Within LDA, Ni2 Si4 Ti1 Zr1 [Pm, #6] ((010) plane strained biaxially by +4.5%) is found to have a calculated band-gap energy of 0.00 eV.
When Cr1 Ge3 La1 (hexagonal BaNiO3-type, P63/mmc) is measured, the ordered moment is 1.22 μB (for Cr, neutron diffraction). Cr1 Ge3 La1 [P6<sub>3</sub>/mmc, #194] (ferromagnetic) was studied in LDA, where its electronic DOS in a window of about ±0.4 eV centered on the Fermi energy equals 0.471 states/eV per atom, its DOS spin polarization near E<sub>F</sub> equals -5.07 % and its maximum site-projected spin moment equals 1.349 μ_B.
Within HSE06@PBE, a sheet of Ge1 Se6 Sn2 (in-plane ε<sub>xx</sub> = ε<sub>yy</sub> = +3%) is found to have a calculated smallest valence-to-conduction band gap at the same k-point of 1.478 eV.
In the lab, Cd4 Te5 Zn1 (alloy, F-43m) shows a band gap of 1.57 eV (300 K, optical transmission cut-on). Cd4 Te5 Zn1 [Imm2, #44] was studied in HSE06@PBE, where its calculated smallest valence-to-conduction band gap at the same k-point equals 1.325 eV.
Al13 Ge4 V4 [F-43m, #216] was studied in PBE, where its maximum site-projected spin moment equals 0.000 μ_B.
Within LDA, Mo1 Se1 Te3 V1 [P3m1, #156] is found to have a magnetic moment of 0.13 μB/atom.
When Pb0.5Sr0.5TiO3 (alloy) is measured, the optical gap is 3.55 eV (film). Within r2SCANh, O6 Pb1 Sr1 Ti2 [I4mm, #107] is found to have a calculated band-gap energy of 3.05 eV.
Mo3ReS8 [Pmm2] (+1.5% uniaxial strain along [100]) was studied in PBE+D3(BJ), where its average volume per atom equals 17.3 Å³/atom.
Fe3Co4Ni2Si3 [P-3m1] (+2% biaxial strain in the (0001) plane, other dimensions held) was studied in PBE, where its electronic DOS in a window of about ±0.4 eV centered on the Fermi energy equals 0.863 states/eV per atom, its DOS spin polarization near E<sub>F</sub> equals -50.34 %, its maximum site-projected spin moment equals 2.835 μ_B, its total energy per atom referenced to zero strain equals 10.97 meV/atom and its half-trace of the in-plane stress tensor (compression negative) equals 7.592 GPa.
C1 Ge3 Si6 Sn2 [P1, #1] was studied in PBEsol, where its average volume per atom equals 20.5 Å³/atom.
Cd7 S3 Se2 Te2 [Imm2, #44] ((010) plane strained biaxially by -0.5%) was studied in PBE, where its orientationally averaged effective hole mass (harmonic average) equals 0.157 m_e, its total energy per atom referenced to zero strain equals 0.469 meV/atom and its half-trace of the in-plane stress tensor (compression negative) equals -0.359 GPa.
Within PBE, Br1 Lu1 S1 [Pmmn, #59] (remark: doubtful: it includes the strain energy of another functional's geometry) is found to have a ΔH<sub>f</sub> of -2.09 eV per atom.